First-principles data

Q: What does SevenNet-0 (machine-learned potential) give for Ti4FeCo3 (P4/mmm)?
A: The elastic tensor component C44 is 45.88 GPa, the ν_VRH is 0.398, the polycrystalline P-wave velocity is 5.889 km/s, the speed of sound (shear waves, polycrystal) is 2.423 km/s and the elastic Debye temperature θ_D is 345.9 K.

Q: What does rev-vdW-DF2 give for monoclinic Pd2NiSi4 (palladium nickel silicide) (C2/m) (remark: doubtful: it includes the strain energy of another functional's geometry)?
A: The ΔH_f is -0.3 eV/atom.

Q: What does PBEsol give for Hf2Ti2N (Cmmm)?
A: The volume is 16 Å³ per atom.

Task: estimate the PBEsol result for WPt6Sn (P4/mmm).
Answer: volume 16 Å³ per atom

Q: What does MACE-MPA-0 (machine-learned potential) give for La2Cu2S5 (P42/m) (remark: without LO-TO splitting)?
A: The highest phonon wavenumber at q = 0 (without LO–TO splitting) is 312 1/cm.

Task: estimate the r2SCAN result for cubic intermetallic MoMnFeZn (F-43m) (remark: doubtful).
Answer: ΔH_f 0.1 eV/atom

Task: estimate the r2SCAN result for tetragonal Sn2GePb (I-42d).
Answer: volume 33 Å³ per atom

Task: estimate the r2SCAN+D3(BJ) result for hexagonal MoS2 (molybdenum sulfide) (P-6m2).
Answer: photon energy at which the absorption coefficient reaches 10 μm⁻¹ 1.939 eV, reflectivity at 589 nm 37.13 %, n(589 nm) 4.035, 589 nm extinction coefficient 0.566, n(193 nm) 1.733 and 193 nm extinction coefficient 2.389
As measured, MoS2 (hexagonal, P63/mmc) has a refractive index of 4.7 (at 589 nm, single value for anisotropic crystal).

Q: What does SevenNet-l3i5 (machine-learned potential) give for MgHg3Se4 (Pmm2)?
A: The volume is 30 Å³ per atom.

Task: estimate the r2SCAN result for monoclinic ordered LaAl0.75Ga0.25 (C2/m).
Answer: ΔH_f -0.5 eV/atom

Q: What does B3PW91 give for cubic CaH2 (calcium hydride) (Fm-3m)?
A: The theoretical minimum direct energy gap is 4.509 eV and the median ħω of optical transitions is 8.116 eV.

Task: estimate the rev-vdW-DF2 result for trigonal Sn2ZrSe5Te (P3m1).
Answer: ΔH_f -0.6 eV/atom

Q: What does HSE06 give for MgAlInSnO6 (R3)?
A: The theoretical band gap E_g is 4.4 eV.

Task: estimate the PET-OMat-S (machine-learned potential) result for Fe6NO (R-3).
Answer: volume 13 Å³ per atom

Task: estimate the PET-OMat-S (machine-learned potential) result for hexagonal La2NiSi3 (lanthanum nickel silicide) (P-62m).
Answer: bulk modulus K 78 GPa

Task: estimate the MACE-MPA-0+D3(BJ) (machine-learned potential) result for tetragonal Sr3HfGeO7 (I4mm).
Answer: elastic tensor component C44 74.08 GPa, ν_VRH 0.251, polycrystalline P-wave velocity 6.300 km/s, speed of sound (shear waves, polycrystal) 3.632 km/s and elastic Debye temperature θ_D 502.8 K

Task: estimate the MS2 result for monoclinic ScNbO4 (scandium niobium oxide) (C2/c) (remark: doubtful: it includes the strain energy of another functional's geometry).
Answer: ΔH_f -3.3 eV/atom

Q: What does PBEsol give for Be2CuScTe4 (Aem2)?
A: The theoretical band gap E_g is 1.0 eV.

Task: estimate the rVV10 result for triclinic C6H8B2O4 (P-1).
Answer: volume 9 Å³ per atom
Experimentally, it has a volume of 9.30 Å³/atom (293 K, diffraction).

Task: estimate the r2SCAN result for tetragonal intermetallic Ca2NiAu3Ga4 (P-4m2).
Answer: lattice constant a 4.215 Å, unit cell dimension c 10.84 Å, theoretical density 8.700 g/cm³ and ⟨d_NN⟩ 2.673 Å

Q: What does r2SCAN give for trigonal W2MoO6 (tungsten molybdenum oxide) (P-31m)?
A: The theoretical density is 9.572 g/cm³, the ⟨d_NN⟩ is 1.974 Å, the lattice constant a is 4.802 Å, the unit cell dimension c is 4.861 Å and the average distance from the W site to its 6 nearest neighbors is 2.047 Å.

Q: What does GAM give for rhombohedral In7NSb6 (R3m) (remark: doubtful: it includes the strain energy of another functional's geometry)?
A: The ΔH_f is 0.2 eV/atom.

Task: estimate the PBEsol+DMFT result for rhombohedral intermetallic Mn4GaPb3 (R3).
Answer: largest long-lived d-shell local moment in the paramagnetic state 3.720 μ_B and highest instantaneous on-site magnetic moment of the d electrons 3.821 μ_B

Task: estimate the HSE06 result for tetragonal intermetallic Gd2Au2In (P4/mbm).
Answer: mean density of states in a window of roughly ±0.2 eV centred on E_F 0.401 states/eV per atom, spin polarization ratio near the Fermi energy -11.89 % and max. atomic spin moment m_s 7.208 μ_B

Q: What does LDA give for β-Cr2N (P-31m) (remark: doubtful: it includes the strain energy of another functional's geometry)?
A: The ΔH_f is -0.7 eV/atom.
Experimentally, it has a formation enthalpy of -0.38 eV/atom (298 K).

Q: What does LDA give for tetragonal Ca2RhO4 (calcium rhodium oxide) (I4/mmm) (remark: doubtful)?
A: The volume is 12 Å³ per atom.

Q: What does PBEsol give for rhombohedral SrSnZr2O6 (strontium tin zirconium oxide) (R3) (at p = 4 GPa)?
A: The harmonic mean of the directional hole effective masses is 2.559 m_e.

Q: What does PBEsol give for rhombohedral MgCrIn4Se8 (magnesium chromium indium selenide) (R3m)?
A: The theoretical density is 5.501 g/cm³, the ⟨d_NN⟩ is 2.612 Å, the lattice constant a is 7.961 Å, the unit cell dimension c is 19.26 Å and the average distance from the Cr site to its 6 nearest neighbors is 2.570 Å.

Task: estimate the HSE06 result for tetragonal Cu9In2Ge (copper indium germanide) (P4/mmm) ((110) in-plane biaxial strain of -1%).
Answer: theoretical band gap E_g 0.0 eV

Task: estimate the PET-OMat-S (machine-learned potential) result for Co5WSi4 (P4/mmm).
Answer: modulus of rigidity (Hill average) 56.78 GPa, isotropic Young's modulus in the Voigt–Reuss–Hill (VRH) scheme 156.7 GPa, elastic tensor component C11 290.2 GPa, elastic tensor component C12 140.7 GPa, elastic tensor component C13 214.6 GPa and elastic tensor component C33 246.3 GPa

Task: estimate the PBEsol result for orthorhombic intermetallic CoNiCu6 (Cmmm).
Answer: ΔH_f 0.1 eV/atom

Q: What does PBEsol give for orthorhombic SrRuO3 (strontium ruthenium oxide) (Imma) ((010) in-plane biaxial strain of +1%)?
A: The mean density of states in a window of roughly ±0.2 eV centred on E_F is 0.486 states/eV per atom, the spin polarization ratio near the Fermi energy is -18.81 %, the max. atomic spin moment m_s is 1.254 μ_B, the total energy per atom referenced to zero strain is 2.488 meV atom⁻¹ and the avg. in-plane stress (+ = tension) is 3.554 GPa.
Experiment gives unstrained SrRuO3 (perovskite, Pnma) an ordered moment of 1.4 μB (for Ru, neutron diffraction).